## C14 Mo2Co3Si
r2SCAN results
volume per atom: 11.8 A^3/atom

## trigonal ZnSnSeTe (P3m1)
r2SCAN+rVV10 results
volume per atom: 29.3 A^3/atom

## monoclinic indium sulfide (In6S7) (P2_1/m), (010) biaxial strain, ε = -2.25%
PBEsol results
volume per atom: 21.9 A^3/atom
experiment: unstrained In6S7 (P21/m): volume 22.86 Å³/atom (diffraction)

## Mn3Ir (I4/mmm), +1.2% biaxial strain in the (001) plane
MACE-MPA-0 (machine-learned potential) results
volume per atom: 12.4 A^3/atom

## cubic Mg-Pt-Ni-In compound MgPtNiIn (F-43m)
optB88-vdW results
volume per atom: 16.3 A^3/atom

## Ca3YPt4 (I4/mmm)
r2SCAN results
volume per atom: 20.9 A^3/atom

## Ti3Nb3CN5 (P3m1)
r2SCAN results
volume per atom: 10.2 A^3/atom

## TeSeO4 (C2)
MACE-MPA-0+D3(BJ) (machine-learned potential) results
volume per atom: 16.0 A^3/atom
experiment: TeSeO4 (P1): volume 15.14 Å³/atom (diffraction)

## monoclinic Li2Ga2SiS6 (Cc)
r2SCAN+D3(BJ)-ATM results
volume per atom: 20.3 A^3/atom

## cubic calcium oxide (CaO) (Pm-3m), under 6 GPa pressure
MACE-MPA-0 (machine-learned potential) results
volume per atom: 12.1 A^3/atom
experiment: CaO (Fm-3m) at ambient pressure: volume 13.94 Å³/atom (298 K, diffraction)

## alpha-TiPt
LDA results
volume per atom: 14.8 A^3/atom
experiment: TiPt (Pm-3m): volume 16.26 Å³/atom (diffraction)

## hexagonal calcium palladium copper phosphide (Ca2PdCuP2) (P-6m2), (0001) biaxial strain, ε = +2%
PET-OMAD-S (machine-learned potential) results
volume per atom: 19.2 A^3/atom

## tetragonal V-Au compound VAu (P4/mmm)
PBEsol results
volume per atom: 14.8 A^3/atom

## tetragonal GeTiO3 (P4mm), under 16 GPa pressure
SCAN results
volume per atom: 10.9 A^3/atom

## B2 TiRu (Pm-3m), +0.75% uniaxial strain along [111]
LDA results
volume per atom: 13.9 A^3/atom
experiment: unstrained TiRu (Pm-3m): volume 14.47 Å³/atom (diffraction)

## cubic Np-Co compound NpCo2 (Fd-3m)
PBEsol results
remark: doubtful: the run may have ended in a false, metastable or unconverged electronic or spin state
volume per atom: 12.7 A^3/atom
experiment: volume 14.56 Å³/atom (diffraction)